{"compound": "germanium monoselenide", "space_group": "C2/m", "method": "r2SCAN with independent particles and HSE06's gap", "variation of the optical absorption onset with polarisation [eV]": 0.17, "IPA optical dielectric constant": 8.74, "theoretical maximum solar cell efficiency for a film 500 nm thick [%]": 12.7, "absorption coefficient at 589 nm [per μm]": 8.39}
{"compound": "Sr2Br3F13", "space_group": "P-1", "system": "gap: own, wavelength: 589, thickness: 500", "method": "r2SCAN with independent particles and PBE0's gap", "variation of the optical absorption onset with polarisation [eV]": 0.41, "absorption coefficient at 589 nm [per μm]": 0.00, "theoretical maximum solar cell efficiency for a film 500 nm thick [%]": 0.0, "IPA optical dielectric constant": 2.23, "Abbe value": 46.8}
{"compound": "HgCuK2SiAs3", "space_group": "Pm", "method": "r2SCAN with independent particles and HSE06's gap", "variation of the optical absorption onset with polarisation [eV]": 1.82, "IPA optical dielectric constant": 10.26, "theoretical maximum solar cell efficiency for a film 500 nm thick [%]": 20.3, "absorption coefficient at 589 nm [per μm]": 24.31}
{"compound": "Mg2Ti3O8", "space_group": "P-1", "system": "gap: G0W0, wavelength: 589, thickness: 500", "method": "r2SCAN with independent particles and G0W0's gap", "variation of the optical absorption onset with polarisation [eV]": 0.08, "absorption coefficient at 589 nm [per μm]": 0.00, "theoretical maximum solar cell efficiency for a film 500 nm thick [%]": 0.0, "IPA optical dielectric constant": 4.17, "Abbe value": 34.2}
{"compound": "HoCuO3", "space_group": "Pnma", "method": "r2SCAN+U with independent particles and r2SCAN+U's gap", "variation of the optical absorption onset with polarisation [eV]": 0.06, "IPA optical dielectric constant": 11.03, "absorption coefficient at 589 nm [per μm]": 49.71, "theoretical maximum solar cell efficiency for a film 30 nm thick [%]": 24.0}
{"compound": "silver magnesium oxide Ag2MgO4", "space_group": "I41/a", "method": "r2SCAN with independent particles and HSE06's gap", "variation of the optical absorption onset with polarisation [eV]": 0.05, "IPA optical dielectric constant": 7.82, "theoretical maximum solar cell efficiency for a film 500 nm thick [%]": 10.5, "absorption coefficient at 589 nm [per μm]": 0.00}
{"compound": "La2Ti4O11", "space_group": "P21", "system": "gap: HSE06, wavelength: 589, thickness: 500", "method": "r2SCAN with independent particles and HSE06's gap", "variation of the optical absorption onset with polarisation [eV]": 0.04, "absorption coefficient at 589 nm [per μm]": 0.00, "theoretical maximum solar cell efficiency for a film 500 nm thick [%]": 0.1, "IPA optical dielectric constant": 5.45, "Abbe value": 20.2}
{"compound": "Ge5S6", "space_group": "C2/m", "method": "r2SCAN+D4 with independent particles and HSE06's gap", "variation of the optical absorption onset with polarisation [eV]": 1.24, "theoretical maximum solar cell efficiency for a film 500 nm thick [%]": 29.5, "IPA optical dielectric constant": 6.69, "absorption coefficient at 589 nm [per μm]": 10.45}
{"compound": "zirconium vanadium oxide ZrVO3", "space_group": "R3c", "method": "r2SCAN+U with independent particles and r2SCAN+U's gap", "variation of the optical absorption onset with polarisation [eV]": 0.00, "IPA optical dielectric constant": 5.79, "absorption coefficient at 589 nm [per μm]": 0.00, "theoretical maximum solar cell efficiency for a film 30 nm thick [%]": 11.7}
{"compound": "Al6Au5HgMg11LiO24", "space_group": "P-1", "method": "r2SCAN with independent particles and HSE06's gap", "variation of the optical absorption onset with polarisation [eV]": 2.06, "IPA optical dielectric constant": 4.97, "theoretical maximum solar cell efficiency for a film 500 nm thick [%]": 11.9}
{"compound": "manganese titanium oxide Mn5TiO12", "space_group": "Cmmm", "system": "gap: HSE06, wavelength: 193, thickness: 500", "method": "r2SCAN with independent particles and HSE06's gap", "variation of the optical absorption onset with polarisation [eV]": 0.54, "absorption coefficient at 193 nm [per μm]": 102.10, "theoretical maximum solar cell efficiency for a film 500 nm thick [%]": 19.1, "IPA optical dielectric constant": 7.88}
{"compound": "MnCrNbO6", "space_group": "P312", "system": "gap: HSE06, wavelength: 193, thickness: 500", "method": "r2SCAN with independent particles and HSE06's gap", "variation of the optical absorption onset with polarisation [eV]": 0.00, "absorption coefficient at 193 nm [per μm]": 119.79, "theoretical maximum solar cell efficiency for a film 500 nm thick [%]": 9.1, "IPA optical dielectric constant": 6.98}
{"compound": "titanium sesquioxide", "space_group": "C2/c", "method": "r2SCAN+U with independent particles and r2SCAN+U's gap", "variation of the optical absorption onset with polarisation [eV]": 0.14, "IPA optical dielectric constant": 6.86, "absorption coefficient at 589 nm [per μm]": 17.11, "theoretical maximum solar cell efficiency for a film 30 nm thick [%]": 10.6, "expt.": "Ti2O3 (R-3c): electronic permittivity 27.7 (along c, IR reflectance oscillator fit)"}
{"compound": "indium(II) sulfide", "space_group": "R-3m", "method": "r2SCAN+rVV10 with independent particles and HSE06's gap", "variation of the optical absorption onset with polarisation [eV]": 1.39, "IPA optical dielectric constant": 6.52, "theoretical maximum solar cell efficiency for a film 500 nm thick [%]": 25.8, "absorption coefficient at 589 nm [per μm]": 2.30}
{"compound": "TaBi2YBa4O12", "space_group": "P2/m", "system": "gap: HSE06, wavelength: 589, thickness: 500", "method": "r2SCAN with independent particles and HSE06's gap", "variation of the optical absorption onset with polarisation [eV]": 1.15, "absorption coefficient at 589 nm [per μm]": 0.00, "theoretical maximum solar cell efficiency for a film 500 nm thick [%]": 5.6, "IPA optical dielectric constant": 4.71}
{"compound": "ordered In2Te3.5Se1.5", "space_group": "Pm", "system": "gap: HSE06, wavelength: 1310, thickness: 500", "method": "r2SCAN+rVV10 with independent particles and HSE06's gap", "variation of the optical absorption onset with polarisation [eV]": 0.31, "absorption coefficient at 1310 nm [per μm]": 0.00, "theoretical maximum solar cell efficiency for a film 500 nm thick [%]": 22.9, "IPA optical dielectric constant": 11.31}
{"compound": "alpha-Fe2O3", "space_group": "R-3c", "system": "gap: own, wavelength: 310, thickness: 200", "method": "r2SCAN+U with independent particles and r2SCAN+U's gap", "variation of the optical absorption onset with polarisation [eV]": 0.01, "absorption coefficient at 310 nm [per μm]": 54.79, "theoretical maximum solar cell efficiency for a film 200 nm thick [%]": 12.0, "IPA optical dielectric constant": 6.39, "expt.": "electronic permittivity 7 (single crystal, in the basal plane, infrared reflectivity)"}
{"compound": "cesium cadmium telluride Cs4Cd3Te7", "space_group": "Cm", "method": "r2SCAN+rVV10 with independent particles and HSE06's gap", "variation of the optical absorption onset with polarisation [eV]": 1.01, "IPA optical dielectric constant": 5.98, "theoretical maximum solar cell efficiency for a film 500 nm thick [%]": 26.9, "absorption coefficient at 589 nm [per μm]": 3.53}
{"compound": "Ga5As5H5I2BrCl2", "space_group": "Pmn21", "method": "r2SCAN with independent particles and HSE06's gap", "variation of the optical absorption onset with polarisation [eV]": 1.11, "IPA optical dielectric constant": 5.42, "theoretical maximum solar cell efficiency for a film 500 nm thick [%]": 8.8, "absorption coefficient at 589 nm [per μm]": 0.00}
{"compound": "Li6BP(PO4)2", "space_group": "Pm", "method": "r2SCAN with independent particles and HSE06's gap", "variation of the optical absorption onset with polarisation [eV]": 1.35, "IPA optical dielectric constant": 3.67, "theoretical maximum solar cell efficiency for a film 500 nm thick [%]": 30.8, "absorption coefficient at 589 nm [per μm]": 7.76}
{"compound": "monoclinic CuO", "space_group": "C2/c", "method": "r2SCAN+U with independent particles and r2SCAN+U's gap", "variation of the optical absorption onset with polarisation [eV]": 0.12, "IPA optical dielectric constant": 6.55, "absorption coefficient at 589 nm [per μm]": 6.37, "theoretical maximum solar cell efficiency for a film 30 nm thick [%]": 5.5, "expt.": "electronic permittivity 6.45 (polycrystal, ellipsometry)"}
{"compound": "LiTiWO4", "space_group": "P4122", "method": "r2SCAN+U with independent particles and r2SCAN+U's gap", "variation of the optical absorption onset with polarisation [eV]": 0.00, "IPA optical dielectric constant": 5.91, "absorption coefficient at 589 nm [per μm]": 31.98, "theoretical maximum solar cell efficiency for a film 30 nm thick [%]": 16.0}
{"compound": "titanium vanadium oxide TiVO3", "space_group": "R3c", "method": "r2SCAN+U with independent particles and r2SCAN+U's gap", "variation of the optical absorption onset with polarisation [eV]": 0.00, "IPA optical dielectric constant": 10.74, "absorption coefficient at 589 nm [per μm]": 47.88, "theoretical maximum solar cell efficiency for a film 30 nm thick [%]": 14.0}
{"compound": "NaSi2N3", "space_group": "Cmc21", "system": "gap: HSE06, wavelength: 589, thickness: 500", "method": "r2SCAN+rVV10 with independent particles and HSE06's gap", "variation of the optical absorption onset with polarisation [eV]": 0.16, "absorption coefficient at 589 nm [per μm]": 0.00, "theoretical maximum solar cell efficiency for a film 500 nm thick [%]": 0.0, "IPA optical dielectric constant": 3.72, "Abbe value": 48.3}